Computed values

- ZrTa5Pt2 (P-4m2): r²SCAN E_form -0.5 eV atom⁻¹
- RbLi2Sb (rubidium lithium antimonide) (R-3m): PET-MAD-S 1.6 (machine-learned potential) arithmetic mean of the Voigt and Reuss shear moduli 12.57 GPa, VRH-averaged elastic modulus E 30.15 GPa, C11 61.77 GPa, C12 7.15 GPa, C13 1.06 GPa, C33 24.77 GPa
- intermetallic MnFeAuAl3 (I4/mmm): HSE (remark: doubtful: it relaxed to a cell whose proportions differ from the given one's by over 8%) computed energy band gap 0.0 eV
- CsI2 (cesium iodide) (C2/m): DD-r²SCANH computed min. direct gap 3.170 eV
- Cd2HfO4 (cadmium hafnium oxide) (C2/m), +2.25% biaxial strain parallel to (001): GGA-PBEsol computed min. direct gap 1.706 eV
- Li3Sb (lithium antimonide) (Pm-3n): PET-OMAD-S+D3(BJ) (machine-learned potential) isotropic average of the lattice thermal conductivity tensor at 300 K 10.39 W/(m·K), directionally averaged lattice thermal conductivity at 300 K without isotope scattering 11.87 W/(m·K) [experiment: Li3Sb (Fm-3m): thermal conductivity 2 W/(m K) (polycrystal, 98% dense, 300 K, less the electrons' part, laser flash with Dulong-Petit heat capacity)]
- Y5C (yttrium carbide) (R-3m): r²SCAN+D3(BJ) E_form -0.2 eV atom⁻¹
- intermetallic Ru7Pt (P-6m2): GGA-PBEsol computed energy band gap 0.0 eV
- intermetallic TiNb2Mo (F-43m): MS0 DOS near E_F (about ±0.2 eV) 1.483 states/eV per atom, average Fermi velocity 4.485 10⁵ m/s
- Al2Sn3SiO11 (P1): HSE06+D3(BJ) (remark: doubtful: the cell and its end members may not have kept one structure) E_mix (ref. Al2Si4O11 and Al2Sn4O11, both P-1) 216.4 meV atom⁻¹
- intermetallic NbWCuAl3 (R3m): GGA-PBEsol C33 397.4 GPa, C44 123.9 GPa, ν_H 0.217, polycrystalline longitudinal sound velocity 6.519 km s⁻¹, polycrystalline shear wave velocity 3.921 km s⁻¹, Debye temperature Θ_D from the average sound velocity 532.2 K
- HfMo2VC4 (P4/mmm): LDA DOS near E_F (about ±0.2 eV) 0.478 states/eV per atom